DFT results

We ran r²SCAN+D3(BJ) on a sheet of MoSSe (Cm) (1 layer) and found that its mean distance to the nearest neighbour is 2.441 Å, its height between the outermost atoms is 3.386 Å, its lattice constant a is 6.471 Å and its lattice constant b is 11.21 Å.

We ran LDA on Te at the Cl position in PbFCl-type SrFCl (substituted fraction x = 1/8) and found that its net spin moment of the cell is 1 μB and its largest spin moment on one atom is 0.494 μB.

When La4BiSb (I4mm) is calculated with PBE, the density of states within about 0.2 eV of the Fermi level is 1.375 states/eV per atom, the shear modulus (Hill average) is 27.38 GPa, the Young's modulus (Hill average) is 69.21 GPa, the elastic constant C11 is 76.02 GPa, the elastic constant C12 is 32.15 GPa and the elastic constant C13 is 31.49 GPa.

When the (100) ordered Mg0.4Zn0.6Te surface (No. 44) (film thickness 6.6 Å) is calculated with PBEsol, the electron affinity is 3.66 eV.

We ran r²SCAN+rVV10 on the (110) Sn4PbSe5 surface (No. 139) (film thickness 6.0 Å) (remark: doubtful: it includes the strain energy of another functional's geometry) and found that its surface energy is 0.23 J/m².

We ran MACE-MPA-0 (machine-learned potential) on Zn at the In position (next to 3 As and 1 Sb) in ordered In0.5Ga0.5As0.75Sb0.25 (No. 6) (substituted fraction x = 1/8) and found that its substitution energy is 0.04 eV.

When a neutral Pt vacancy (site 1 of 2) in BaSrPt2Sb6 (C2) (30-atom cell) is calculated with PBE, the density of states within about 0.4 eV of the Fermi level is 0.453 states/eV per atom.

When ordered NaTa0.5Nb0.5O3 (No. 83) is calculated with PBE (remark: doubtful), the electron effective mass is 0.43 electron masses.

We ran HSE06@PBE on the (11-20) ordered Hg0.5Zn0.5S0.5Se0.5 surface (No. 156) (film thickness 6.1 Å) and found that its calculated smallest direct gap is 2.550 eV.

We ran PET-OMAD-S (machine-learned potential) on ordered Hf0.5Zr0.5 (No. 166) and found that its elastic constant C44 is 19.33 GPa, its Poisson's ratio (Hill average) is 0.403, its longitudinal speed of sound in a polycrystal is 3.446 km/s, its transverse speed of sound in a polycrystal is 1.387 km/s and its elastic Debye temperature is 167.2 K.

When N at the O position (6-fold site) in SnZrSr2O6 (No. 87) (16.7% N-doped) is calculated with LDA, the net spin moment of the cell is 1 μB and the largest spin moment on one atom is 0.644 μB.

Experiment gives AgCsCl2 (Cmcm) a volume of 29.84 Å³/atom (diffraction). We ran PBEsol on tetragonal AgCsCl2 and found that its volume is 30.0 Å³ per atom.